Computed values

With HSE06+D3, we obtain for Zr2Co (space group I4/mcm) a volume of 18.2 Å³ per atom. Experiment gives it a volume of 18.62 Å³/atom (diffraction).